First-principles data

Task: estimate the MACE-MPA-0 (machine-learned potential) result for VRu5 in Cmmm.
Answer: average volume per atom 13.9 Å³/atom

Task: estimate the HSE06 result for ScAlN2 in R3m (+2% uniaxial strain along [0001]).
Answer: calculated minimum direct energy gap 4.460 eV

Q: What does r2SCAN+D4 give for 8H-silicon carbide (remark: without LO-TO splitting)?
A: The highest Γ-point phonon frequency is 971 cm^-1.
Experimentally, SiC (3-layer polytype, F-43m) has a highest zone-centre phonon of 795 cm⁻¹ (Raman).

Task: estimate the LDA result for cuprous telluride (Cu2Te) in No. 194.
Answer: average volume per atom 18.1 Å³/atom